DFT results

Compound & Space group & Method & Remark & Volume [Å³/atom] & expt. \\
\hline
CNbW & No. 156 & MACE-MPA-0 (machine-learned potential) & - & 13 & - \\
Cd2NF & R-3m & AM05 & - & 14 & - \\
BaSrTiSnO6 & I-4 & GGA-PBEsol & - & 13 & - \\
CsO$_8$Rb$_2$Ta & No. 121 & r²SCAN & - & 18 & - \\
Al$_5$CoNi & No. 8 & MACE-MPA-0 (machine-learned potential) & - & 14 & - \\
AlCoRhTi & No. 99 & GGA-PBE & - & 13 & - \\
Ga$_3$InPSb$_3$ & No. 160 & GGA-PBE & - & 29 & - \\
MoS$_2$Te$_2$W & No. 8 & r²SCAN+D3(BJ) & - & 22 & - \\
HfSi2N4 & I-42d & GGA-PBEsol & - & 10 & - \\
CoO$_3$Y & No. 167 & MACE-MPA-0+D3(BJ) (machine-learned potential) & - & 11 & - \\
Al$_2$AsP & No. 160 & MACE-MPA-0 (machine-learned potential) & - & 22 & - \\
WC-type NTa & - & r²SCAN+D3(BJ)-ATM+SOC & - & 11 & volume 10.78 Å³/atom (diffraction) \\
Ge$_2$HfN$_4$O$_2$Si & No. 1 & GGA-PBE & - & 15 & - \\
Al$_2$GaInO$_6$ & No. 146 & MACE-MPA-0+D3(BJ) (machine-learned potential) & - & 10 & - \\
K2NaAlF6 & Fm-3m & r²SCAN+D3(BJ)-ATM & - & 13 & volume 13.36 Å³/atom (diffraction) \\
NaNbO3 & Pm-3m & MACE-MPA-0 (machine-learned potential) & - & 13 & volume 12.24 Å³/atom (diffraction) \\
CdZr$_3$ & No. 221 & PET-OMat-S (machine-learned potential) & - & 22 & - \\
Al$_4$CuRu & No. 129 & SevenNet-0 (machine-learned potential) & - & 17 & - \\
Al$_6$As$_3$PSb$_2$ & No. 157 & GGA-PBEsol & - & 24 & - \\
anti-CdI2-type Ag$_2$O & - & GGA-PBEsol & - & 14 & Ag2O (Pn-3m): volume 17.50 Å³/atom (diffraction) \\
S$_3$Ti & No. 11 & MACE-MPA-0+D3(BJ) (machine-learned potential) & doubtful & 17 & volume 18.12 Å³/atom (293 K, diffraction) \\
Ta2W2Mo3 & C2/m & PET-OMAD-S (machine-learned potential) & - & 16 & - \\
MgZnO2 & P3m1 & MACE-MPA-0 (machine-learned potential) & - & 12 & - \\
ZrTiB4 & Immm & PET-OMat-S (machine-learned potential) & - & 10 & - \\
CdPbS$_2$ & No. 123 & MACE-MPA-0 (machine-learned potential) & - & 24 & - \\
LaPt5 & Cmmm & GGA-PBEsol & - & 18 & LaPt5 (P6/mmm): volume 18.42 Å³/atom (diffraction) \\
Ge7Si3 & Imm2 & GGA-PBE & - & 23 & - \\
AuIn$_2$Sn$_2$ & No. 42 & GGA-PBEsol & - & 24 & - \\
In$_4$Li$_5$ & No. 164 & GGA-PBEsol & - & 19 & - \\
AlAsGaSb & No. 6 & r²SCAN & - & 26 & - \\
F$_2$HNa$_3$ & No. 12 & PET-MAD-S 1.6 (machine-learned potential) & - & 12 & - \\
GeSSeSn & No. 160 & GGA-PBEsol & doubtful: it relaxed to a cell whose proportions differ from the given one's by over 8% & 23 & - \\